Computed values

r2SCAN predicts that La3Mg3Ru2 (space group P4/mmm) has a theoretical bandgap of 0.00 eV.
DD-RSH-CAM with spin-orbit coupling predicts that TlO(OH) (space group Pnma) has a theoretical bandgap of 2.06 eV.
r²SCANh predicts that CuAsTe (space group Pnma) has a theoretical bandgap of 0.00 eV.
HSE06 gives ordered Tl₂Te₀.₅Se₂.₅ (space group I4/m) a theoretical bandgap of 0.00 eV.
DD-RSH-CAM with spin-orbit coupling predicts that Ba₂SiSe₂S₂ (space group P2₁/m) has a theoretical bandgap of 4.35 eV.
HSE06 predicts that NaTaN₂ (space group R-3m) has a theoretical bandgap of 2.24 eV.
r²SCAN+rVV10 predicts that AuBe₂ (space group Fd-3m) has a theoretical bandgap of 0.00 eV.
r²SCAN+rVV10 predicts that Cs₄Ca₃Cl₁₀ (space group I4/mmm) has a theoretical bandgap of 5.89 eV.
r²SCANh gives Zn₈Ti₇RuN₁₆ (space group P1) a theoretical bandgap of 1.44 eV.
r2SCAN gives Pt₇InSi₂ (space group I4/mmm) a theoretical bandgap of 0.00 eV.
HSE06 predicts that Ag₂MgGeTe₄ (space group I-42m) has a theoretical bandgap of 0.82 eV.
r²SCAN+U predicts that Sr₂MnSbO₆ (space group I4/m) has a theoretical bandgap of 0.81 eV.
HSE06 gives La₃GdO₆ (space group Ia-3) a theoretical bandgap of 4.49 eV.
HSE06 gives Ca₂Ga₂Se₂S₃ (space group P1) a theoretical bandgap of 2.73 eV.
r²SCANh predicts that Cd₇Si₈BiAs₄P₁₂ (space group P1) has a theoretical bandgap of 0.00 eV.
r2SCAN predicts that double perovskite Ba₂MgTeO₆ has a theoretical bandgap of 2.92 eV.
DD-RSH-CAM with spin-orbit coupling predicts that Cd₄BeTe₅ (space group I-4) has a theoretical bandgap of 1.98 eV.
r²SCAN+rVV10 gives SrSnO₂ (space group Pmmn) a theoretical bandgap of 1.33 eV.
As measured, NbS3 (P-1) has a band gap of 1.0 eV (photoconduction edge). G0W0 with spin-orbit coupling predicts that triclinic niobium trisulfide has a theoretical bandgap of 1.10 eV.
r²SCANh gives Sc₄ZrN₄ (space group R-3m) a theoretical bandgap of 0.00 eV.
r²SCAN+rVV10 gives Sm₃GaO₆ (space group Cmc2₁) (remark: 4f levels left out) a theoretical bandgap of 4.26 eV.
HSEsol predicts that Zn₁₆Si₁₆Sb₃₁N (space group P1) (non-spin-polarized) has a theoretical bandgap of 0.77 eV.
r2SCAN gives Ta₃Mo₂Os (space group P-3m1) a theoretical bandgap of 0.00 eV.
G0W0 with spin-orbit coupling predicts that zinc aluminate spinel has a theoretical bandgap of 7.26 eV.
HSE06 gives AgIn32As7P24 (space group Cmm2) a theoretical bandgap of 0.68 eV.
B3LYP gives MnSn15O32 (space group Fmmm) a theoretical bandgap of 3.06 eV.
HSE06 predicts that AgCdGaTe₃ (space group Cm) has a theoretical bandgap of 0.75 eV.
Experimentally, In0.5Ga0.5N (alloy, wurtzite, P63mc) has a band gap of 1.75 eV (film, 295 K, optical absorption). r2SCAN predicts that ordered In₀.₅Ga₀.₅N (space group Pna2₁) has a theoretical bandgap of 0.98 eV.
r2SCAN predicts that Lu₁₂RuTa₃O₂₈ (space group C2) has a theoretical bandgap of 1.39 eV.
When ZnGeN2 (Pna21) is measured, the band gap is 3.3 eV (orthorhombic). DD-r²SCANH with spin-orbit coupling predicts that orthorhombic zinc germanium nitride (space group Pna2₁) has a theoretical bandgap of 3.68 eV.
HSE06 predicts that Cu₂SiSe₃ (space group Cc) has a theoretical bandgap of 1.46 eV.
HSE06 predicts that LiSrAs (space group Pnma) has a theoretical bandgap of 1.73 eV.